Simulation summary

With B3PW91, we obtain for HfTiZrNi4Sb4 (I-4) a calculated E_g of 1.38 eV. Calculations on La2CdSi (Fm-3m) with optB88-vdW yield a calculated E_g of 0.00 eV. With r2SCAN+rVV10, we obtain for LiTiRhPb (F-43m) a calculated E_g of 1.18 eV. Calculations on La2PtZnSi2 (P-6m2) with OFR2 yield a calculated E_g of 0.00 eV. Calculations on A15 Nb3Sn (Pm-3n) (-2% uniaxial strain along [111]) with HSE06 yield a calculated E_g of 0.00 eV. In experiments on unstrained Nb3Sn (A15, Pm-3n), the band gap is 0 eV (a metal, no gap). With optB88-vdW, we obtain for ordered Hf0.5Zr0.5RuSb (P-4m2) a calculated E_g of 0.00 eV. Calculations on Na3InP2 (Ibam) (-3% biaxial strain in the (001) plane, other dimensions held) with PBEsol yield a calculated E_g of 0.94 eV. In experiments on unstrained Na3InP2 (P21/c), the band gap is 1.37 eV (powder, UV-Vis reflectance). With MS0, we obtain for NaGaAs (C2/m) (+1.12% shear strain between [001] and [010]) a calculated E_g of 0.32 eV.